First-principles data

AuSi7(P2O7)8 in P-1
functional: HSE06
remark: the magnetic order is undecided
maximum local magnetic moment: 0.40 μ_B
μ0M: 0.01 T

CoIr2Pd in No. 160
functional: r2SCAN
maximum local magnetic moment: 2.13 μ_B
μ0M: 0.00 T
magnitude of the spin polarization at the Fermi level: 0.00 %
energy advantage of parallel spin alignment over the best alternative arrangement: -9 meV per magnetic atom

C2CoN2S2 in No. 12
functional: r²SCAN+rVV10
remark: the magnetic order is undecided
maximum local magnetic moment: 0.83 μ_B
μ0M: 0.00 T
energy advantage of parallel spin alignment over the best alternative arrangement: 0.0 meV per magnetic atom
experiment: ordered moment 3.018 μB (for Co, 1.5 K, powder neutron diffraction)

Ge7Ni16Ta4V2 in No. 139
functional: r2SCAN
maximum local magnetic moment: 1.97 μ_B
μ0M: 0.00 T
magnitude of the spin polarization at the Fermi level: 0.00 %
energy advantage of parallel spin alignment over the best alternative arrangement: -11.2 meV per magnetic atom

L21 Fe2GaTa
functional: r2SCAN
maximum local magnetic moment: 1.99 μ_B
μ0M: 0.00 T
magnitude of the spin polarization at the Fermi level: 0.00 %
energy advantage of parallel spin alignment over the best alternative arrangement: -14 meV per magnetic atom

Co2Ga3Li2 in No. 139
functional: r²SCAN+rVV10
maximum local magnetic moment: 0.85 μ_B
μ0M: 0.00 T
magnitude of the spin polarization at the Fermi level: 0.00 %
energy advantage of parallel spin alignment over the best alternative arrangement: -9 meV per magnetic atom

HfO5V in No. 13
functional: r²SCAN+U
remark: the magnetic order is undecided
maximum local magnetic moment: 0.73 μ_B
μ0M: 0.00 T
energy advantage of parallel spin alignment over the best alternative arrangement: -1 meV per magnetic atom

Heusler Co2FeGe
functional: r2SCAN
maximum local magnetic moment: 3.12 μ_B
μ0M: 1.51 T
magnitude of the spin polarization at the Fermi level: 100 %
energy advantage of parallel spin alignment over the best alternative arrangement: 179 meV per magnetic atom
experiment: saturation moment per atom 1.39 μB (at 4.2 or 5 K)

As4Ge3Mn17 in No. 99
functional: r2SCAN
maximum local magnetic moment: 3.97 μ_B
μ0M: 0.15 T
magnitude of the spin polarization at the Fermi level: 30 %
energy advantage of parallel spin alignment over the best alternative arrangement: -105 meV per magnetic atom

CoFe3Si4 in No. 146
functional: r2SCAN
maximum local magnetic moment: 1.14 μ_B
μ0M: 0.43 T
magnitude of the spin polarization at the Fermi level: 71 %
energy advantage of parallel spin alignment over the best alternative arrangement: 29 meV per magnetic atom

MnUO4 in Pbcn
functional: r2SCAN
maximum local magnetic moment: 3.22 μ_B
μ0M: 0.78 T
energy advantage of parallel spin alignment over the best alternative arrangement: 5 meV per magnetic atom

AlMn10N20Si9 in No. 1
functional: r2SCAN
maximum local magnetic moment: 3.78 μ_B
μ0M: 0.01 T
magnitude of the spin polarization at the Fermi level: 5 %
energy advantage of parallel spin alignment over the best alternative arrangement: -328 meV per magnetic atom

MnO3Pb in No. 148
functional: r2SCAN
maximum local magnetic moment: 2.47 μ_B
μ0M: 0.00 T
energy advantage of parallel spin alignment over the best alternative arrangement: -8.7 meV per magnetic atom

Hf in No. 189
functional: r2SCAN
remark: the magnetic order is undecided
maximum local magnetic moment: 0.31 μ_B
μ0M: 0.02 T
magnitude of the spin polarization at the Fermi level: 1 %

As2Li2MgNi in No. 122
functional: r²SCAN+rVV10
maximum local magnetic moment: 1.07 μ_B
μ0M: 0.00 T
energy advantage of parallel spin alignment over the best alternative arrangement: -66 meV per magnetic atom

Sc2AuN in R-3m
functional: r2SCAN
remark: the magnetic order is undecided
maximum local magnetic moment: 0.04 μ_B
μ0M: 0.06 T
magnitude of the spin polarization at the Fermi level: 48 %
energy advantage of parallel spin alignment over the best alternative arrangement: 2 meV per magnetic atom

Al7Cu16Y6 in No. 225
functional: r2SCAN
remark: the magnetic order is undecided
maximum local magnetic moment: 0.03 μ_B
μ0M: 0.02 T
magnitude of the spin polarization at the Fermi level: 5 %

N2TaTi in No. 160
functional: r2SCAN
maximum local magnetic moment: 0.35 μ_B
μ0M: 0.00 T
magnitude of the spin polarization at the Fermi level: 0.00 %
energy advantage of parallel spin alignment over the best alternative arrangement: -4.2 meV per magnetic atom

Ga2Cr7Te16 in R-3m
functional: r²SCAN+D4
maximum local magnetic moment: 3.26 μ_B
μ0M: 0.00 T
magnitude of the spin polarization at the Fermi level: 0.00 %
energy advantage of parallel spin alignment over the best alternative arrangement: -13 meV per magnetic atom

F2GdLiMgO4Si in No. 142
functional: HSE06
remark: the magnetic order is undecided
maximum local magnetic moment: 6.88 μ_B
μ0M: 0.00 T
energy advantage of parallel spin alignment over the best alternative arrangement: 0.0 meV per magnetic atom

GeMn4Si3 in No. 146
functional: r2SCAN
maximum local magnetic moment: 2.28 μ_B
μ0M: 0.98 T
magnitude of the spin polarization at the Fermi level: 51 %
energy advantage of parallel spin alignment over the best alternative arrangement: 50 meV per magnetic atom

AgMn4Se8 in No. 216
functional: r2SCAN
maximum local magnetic moment: 3.55 μ_B
μ0M: 0.52 T
magnitude of the spin polarization at the Fermi level: 100 %
energy advantage of parallel spin alignment over the best alternative arrangement: 38 meV per magnetic atom

Sb3Sc3ZnZr2 in No. 193
functional: r²SCAN+rVV10
remark: the magnetic order is undecided
maximum local magnetic moment: 0.09 μ_B
μ0M: 0.04 T
magnitude of the spin polarization at the Fermi level: 10 %
energy advantage of parallel spin alignment over the best alternative arrangement: 1 meV per magnetic atom

Hf3Ti3OsBi2 in P-62m
functional: r2SCAN
maximum local magnetic moment: 0.65 μ_B
μ0M: 0.00 T
magnitude of the spin polarization at the Fermi level: 0.00 %
energy advantage of parallel spin alignment over the best alternative arrangement: -12 meV per magnetic atom

Mg8Ni15O24Pt in No. 35
functional: r²SCAN+U
maximum local magnetic moment: 1.67 μ_B
μ0M: 0.05 T
energy advantage of parallel spin alignment over the best alternative arrangement: -67 meV per magnetic atom

CaMnTeO6 in P312
functional: r²SCAN+U
maximum local magnetic moment: 2.61 μ_B
μ0M: 0.00 T
energy advantage of parallel spin alignment over the best alternative arrangement: -1 meV per magnetic atom

Co2MnV in No. 225
functional: r2SCAN
maximum local magnetic moment: 3.36 μ_B
μ0M: 1.45 T
magnitude of the spin polarization at the Fermi level: 74 %
energy advantage of parallel spin alignment over the best alternative arrangement: 110 meV per magnetic atom

O8V3Zn2 in No. 166
functional: r²SCAN+U
maximum local magnetic moment: 0.83 μ_B
μ0M: 0.00 T
energy advantage of parallel spin alignment over the best alternative arrangement: -1 meV per magnetic atom

BiGd9O15 in No. 2
functional: r2SCAN
remark: the magnetic order is undecided
maximum local magnetic moment: 6.84 μ_B
μ0M: 0.00 T
energy advantage of parallel spin alignment over the best alternative arrangement: -4 meV per magnetic atom

MoCoB4 in Pmma
functional: r2SCAN
maximum local magnetic moment: 0.59 μ_B
μ0M: 0.00 T
magnitude of the spin polarization at the Fermi level: 0.00 %
energy advantage of parallel spin alignment over the best alternative arrangement: -6 meV per magnetic atom

BiIrKO6 in No. 44
functional: r2SCAN
maximum local magnetic moment: 0.94 μ_B
μ0M: 0.00 T
energy advantage of parallel spin alignment over the best alternative arrangement: -36 meV per magnetic atom

Ni3Pd in No. 12
functional: r2SCAN
maximum local magnetic moment: 0.93 μ_B
μ0M: 0.66 T
magnitude of the spin polarization at the Fermi level: 72 %
energy advantage of parallel spin alignment over the best alternative arrangement: 158 meV per magnetic atom
experiment: Ni0.75Pd0.25 (alloy, Fm-3m): saturation moment per atom 0.59 μB